(110)-oriented niobium nitride surface in I4_1md, No. 109, 5.1 Å thick layer by GGA-PBEsol (remark: doubtful: the gap is so narrow that the bands may be crossed or inverted) => calculated band gap 0.13 eV [experiment: bulk NbN (Fm-3m): band gap 0 eV (a metal, no gap)]
(0001)-oriented beta-germanium nitride surface in P6_3/m, No. 176, 7.7 Å thick layer by GGA-PBE (remark: doubtful: it includes the strain energy of another functional's geometry) => surface energy 1.94 J/m2
Sn2CdMgO6 in R3, No. 146, neutral interstitial copper atom (Cu_i), 40-atom supercell, elemental reference states by revTPSS (remark: doubtful: it includes the strain energy of another functional's geometry) => formation energy 3.41 eV
Fe2TiScO6 in R3, No. 146 by MACE-MPA-0 (machine-learned potential) (remark: not the ground state) => volume 11.3 Å³/atom
Sn3Si3N8 in Pm, neutral Si-on-Sn antisite (site 2 of 3), 28-atom cell, from the pure elements by r2SCAN meta-GGA (remark: doubtful) => formation energy -4.06 eV
Ti4TeS3 in P-6m2, No. 187 by PET-MAD-S 1.6 (machine-learned potential) => elastic constant C44 122.8 GPa, Poisson's ratio (Hill average) 0.264
SnSSe in Cm, No. 8, nanosheet, number of layers: 2 by PBE+D3 (remark: doubtful) => ionization potential 6.15 eV
(11-20)-oriented Al2GaN3 surface in P3m1, No. 156, 4.7 Å thick layer by GLLB-SC => calculated smallest direct gap 3.861 eV [experiment: Al2GaN3 (alloy, P63mc): band gap 4.87 eV (film, optical transmittance and reflectance)]
(100)-oriented PtHfGe2 surface in Pmn2_1, No. 31, 7.7 Å thick layer by GGA-PBE => surface energy 1.32 J/m2
CdZnNF in P3m1, (11-20) surface, 10.2 Å film by GGA-PBEsol => surface energy 0.65 J/m2
Ru4RhCoAl6 in P4mm by r²SCAN+rVV10 => density of states within about 0.4 eV of the Fermi level 0.487 states/eV per atom
GaInSeTe in P3m1, No. 156, nanosheet, 1 monolayer by r2SCAN meta-GGA (remark: doubtful) => electron affinity 3.52 eV